Calculated properties

DFT (PBEsol) run on YCu4 (I4/mmm) finished: volume = 14.9 Å³/atom
DFT (PBEsol) run on Ag3Au2La4 (P-3m1, #164) finished: volume = 24.6 Å³/atom
DFT (PBEsol) run on GaMg2 (P63/mmc, #194) finished: volume = 20.2 Å³/atom; vs experimental value: GaMg2 (P-62c): volume = 20.15 Å³/atom (diffraction)
DFT (PBEsol) run on Co2Ni6Pt (C2/m, #12) finished: volume = 11.0 Å³/atom